First-principles data

Within PBEsol, Zr2MnZn (P4/mmm) is found to have a mean atomic volume of 16.7 Å³/atom. Within OFR2, Co2Cu (I4/mmm) is found to have a net magnetization of 1.07 μB/atom. Within r2SCAN, D019 Ti₃Sn (P6₃/mmc) is found to have a 589 nm reflectivity of 51.82 %, a n(589 nm) of 3.038, an extinction coefficient at 589 nm of 2.986, a n(193 nm) of 1.652 and an extinction coefficient at 193 nm of 2.507. Within r2SCAN, CuAl2-type Mo₂B is found to have a mean atomic volume of 12.1 Å³/atom. As measured, Mo2B (I4/mcm) has a volume of 12.15 Å³/atom (diffraction).